compound & symmetry & functional & result & expt. \\
\hline
Fe$_{3}$Ni & Fm$\bar{3}$m & r²SCAN & mean Bader charge (Fe) 0.14 e; mean Bader charge (Ni) -0.42 e & - \\
Ag$_{7}$Au$_{2}$ & P$\bar{3}$1m & r²SCAN & electrons per atom (filled shells, Ag 4d) 9.9; band centre from the Fermi level (filled shells, Ag 4d) -4.72 eV; electrons per atom (filled shells, Au 5d) 9.8; band centre from the Fermi level (filled shells, Au 5d) -4.31 eV & - \\
LaNiRhGaSb & P4/nmm & r²SCAN & formation energy -0.81 eV per atom & - \\
Ca2(C2O4)Cl2·2H2O & C2/m & r²SCAN & electron mass (along a) 2.5 m_e; electron mass (along b) 3.0 m_e; electron mass (normal to the ab plane) 46 m_e & - \\
NaPdTeO$_{6}$ & P$\bar{3}$1c & r²SCAN & magnetisation 0.10 T; spin polarisation at Fermi level -100 % & - \\
Y$_{2}$GaSb & Cmcm & r2SCAN+rVV10 & electrons per atom (filled shells, Y 4d) 2.0; band centre from the Fermi level (filled shells, Y 4d) -2.16 eV; electrons per atom (filled shells, Ga 4s) 1.1; band centre from the Fermi level (filled shells, Ga 4s) -6.14 eV; electrons per atom (filled shells, Ga 4p) 2.5; band centre from the Fermi level (filled shells, Ga 4p) -1.81 eV & - \\
BiTiWO$_{6}$ & C2 & r2SCAN+U & electrons per atom (filled shells, W 5d) 3.2; band centre from the valence band top (filled shells, W 5d) -5.47 eV; electrons per atom (filled shells, O 2p) 4.9; band centre from the valence band top (filled shells, O 2p) -4.67 eV & - \\
Ti$_{2}$MnNi$_{2}$Al$_{5}$ & P4/mbm & r²SCAN & electrons per atom (filled shells, Al 3p) 2.5; band centre from the Fermi level (filled shells, Al 3p) -3.83 eV & - \\
C16H12N2NiO8S4 & P-1 & r2SCAN+rVV10 & volume 10.9 Å³ per atom & volume = 11.45 Å³/atom (173 K, diffraction) \\
Sc$_{3}$Ru$_{2}$Al & P4/mmm & r²SCAN & formation energy -0.62 eV per atom & - \\
CaRhGe$_{2}$ & Cmcm & r²SCAN & colour CIELAB (L*) 75; colour CIELAB (a*) 4; colour CIELAB (b*) 10; colour CIELAB (C*) 11 & - \\
Ag$_{2}$CdGeTe$_{2}$Se$_{2}$ & C2 & r2SCAN+rVV10 & band centre from the valence band top (filled shells, Se 4p) -3.11 eV & - \\
Np$_{2}$O$_{2}$S & P$\bar{3}$m1 & r²SCAN & nearest neighbours (Np–O) 2.36 Å; nearest neighbours (Np–S) 2.96 Å & - \\
Sr$_{3}$Mg$_{6}$In$_{5}$ & Immm & r²SCAN & volume 27.4 Å³ per atom & - \\
GdZr2F11 & Ibam & r²SCAN & formation energy -4.14 eV per atom & - \\
Ga6(BO3)5F3 & P63/m & r2SCAN shifted to the HSE06 gap & refractive index at long wavelengths 1.69; electronic permittivity 2.85; refractive index at 589 nm 1.70; birefringence at long wavelengths 0.003; birefringence at 589 nm 0.003; Abbe number 75 & - \\